First-principles data

At the r2SCAN+D4 level, molybdenite (moly disulfide) (P6$_{3}$/mmc) shows a net magnetic moment μ of 0.0 μ_B/atom. At the DFT-r2SCAN level, Os$_{4}$AlSi$_{3}$ (I4/mmm) shows a calculated electronic band gap of 0.0 eV. At the DFT-r2SCAN level, SrCuPS4 (Cc) shows a density of 3.30 g/cm³ and an atomisation energy per atom of 3.98 eV per atom. According to DFT-r2SCAN, ThRhSi$_{3}$ (I4mm) has a density of 7.93 g/cm³, an energy above the lowest-energy combination of other phases of -15 meV atom⁻¹, an atomisation energy per atom of 5.91 eV per atom and a density of states at the Fermi level of 0.31 per eV per atom. At the DFT-r2SCAN level, thulium orthoborate (C2/c) shows a cell volume per atom of 10 Å³ per atom. In experiments on TmBO3 (P63/mcm), the volume is 10.88 Å³/atom (diffraction). According to r2SCAN+rVV10, LaAg$_{3}$O$_{6}$ (C2/m) has a calculated E$_{g}$^dir of 0.98 eV. According to r2SCAN+rVV10, lithium metatitanate (C2/m) has a ΔH$_{f}$ of -2.9 eV per atom. Experiment gives Li2TiO3 (C2/c) a formation enthalpy of -1671 kJ/mol (298.15 K, National Bureau of Standards selected value). At the DFT-r2SCAN level, BaNd$_{2}$CuO$_{5}$ (P4/mbm) shows a ΔH$_{f}$ of -2.9 eV per atom.